Calculated properties

## SnAu2Sb (R-3m)
LDA results
atomic volume: 22 A^3/atom

## PtRhHfSi (I-4m2)
PBEsol results
atomic volume: 15 A^3/atom

## AlNaSe2 (I-42d)
r2SCAN-L results
atomic volume: 26 A^3/atom
experimental value: AlNaSe2 (C2/c): volume 24.88 Å³/atom (diffraction)

## SnLaRbBr6 (P312), under biaxial strain of +1% in the (11-20) plane
PBEsol results
atomic volume: 41 A^3/atom

## CdZn2TeO6 (R3)
r2SCAN results
atomic volume: 12 A^3/atom

## ThK2I2Br4 (C2/m)
HSE06+D3(BJ) results
atomic volume: 41 A^3/atom

## Sn2Si5Ge (Pm)
PET-OMAD-S (machine-learned potential) results
atomic volume: 24 A^3/atom

## YPd6Si (P4/mmm)
r2SCAN results
atomic volume: 16 A^3/atom

## Cu5Ge (R32), under biaxial strain of +2.4% in the (0001) plane
HSE06 results
atomic volume: 13 A^3/atom

## SnPb2Mg2S5 (R3m), external pressure of 1 GPa
r2SCANh results
atomic volume: 22 A^3/atom

## BaLi2GeSe2S2 (Fmm2)
PET-OMAD-S (machine-learned potential) results
atomic volume: 23 A^3/atom

## ZnZrMg (P4/nmm)
r2SCAN+SOC results
atomic volume: 20 A^3/atom

## LuMn2Si2 (I4/mmm)
MACE-MPA-0 (machine-learned potential) results
atomic volume: 15 A^3/atom

## low quartz (silicon dioxide)
vdW-DF2 results
atomic volume: 13 A^3/atom
experimental value: volume 12.62 Å³/atom (diffraction)

## SbAlSe3 (R3m)
MACE-MPA-0+D3(BJ) (machine-learned potential) results
atomic volume: 23 A^3/atom

## 3R-NbS2 (R3m)
optB88-vdW results
atomic volume: 20 A^3/atom

## InCaN (P4/nmm)
r2SCAN results
atomic volume: 18 A^3/atom

## PbSi2Ge3 (P3m1)
HISS+SOC results
atomic volume: 24 A^3/atom

## Hg3Ni2Zr (P6/mmm)
LDA results
atomic volume: 18 A^3/atom

## ScTiMn4 (F-43m)
PET-OMat-S (machine-learned potential) results
atomic volume: 13 A^3/atom

## tetrataenite (FeNi), under biaxial strain of +1.5% in the (110) plane
vdW-DF2 results
atomic volume: 12 A^3/atom
experimental value: unstrained FeNi (P4/mmm): volume 11.49 Å³/atom (diffraction)

## In2AlNSb2 (P3m1), at 6 GPa
HSE06 results
atomic volume: 24 A^3/atom

## AlCuTa (I4mm)
r2SCAN results
atomic volume: 15 A^3/atom

## molybdenum mononitride (P6_3/mmc), uniaxial strain ε = +1% along [0001]
vdW-DF3-opt1 results
atomic volume: 10 A^3/atom
experimental value: unstrained MoN (P63mc): volume 10.01 Å³/atom (diffraction)